DFT results

crystal & symmetry & system & functional & remark & result & experiment \\
\hline
rhombohedral InAlPAs & R3m & neutral phosphorus-on-indium antisite, 28-atom supercell, elemental reference states & r2SCAN & doubtful: it includes the strain energy of another functional's geometry & formation enthalpy 2.07 eV & - \\
rhombohedral PdPtSTe & R3m & - & MS2 & - & N(E) within ~0.2 eV of E$_F$ 0.526 states/eV per atom; average electron speed at the Fermi level 6.459 10⁵ m/s & - \\
CdI2-type germanium(II) iodide & - & freestanding sheet, 2 monolayers & HSE06@PBE & - & computed smallest direct gap 2.917 eV & bulk GeI2 (P-3m1): band gap = 2.59 eV (optical measurement) \\
Zr3C2N & P6322 & (10-10) surface, 14.6 Å film & r²SCAN+SOC & - & N(E) within ~0.2 eV of E$_F$ 0.356 states/eV per atom & - \\
tetragonal TiBrCl (100) surface & P4/nmm & 6.6 Å slab & LDA & - & largest local spin magnetic moment μ$_{spin}$ 1.412 Bohr magnetons & - \\
Li2Mg4CoAu & R-3m & (11-20) surface, 11.3 Å film & PBEsol & - & work function φ 3.89 eV & - \\
In2SeS & R3m & sheet, 2 layers & rev-vdW-DF2 & - & computed band-gap energy 1.15 eV & - \\
trigonal Al$_2$NP (11$\bar{2}$0) surface & P3m1 & 8.7 Å slab & LAK & - & ionisation energy 5.37 eV & - \\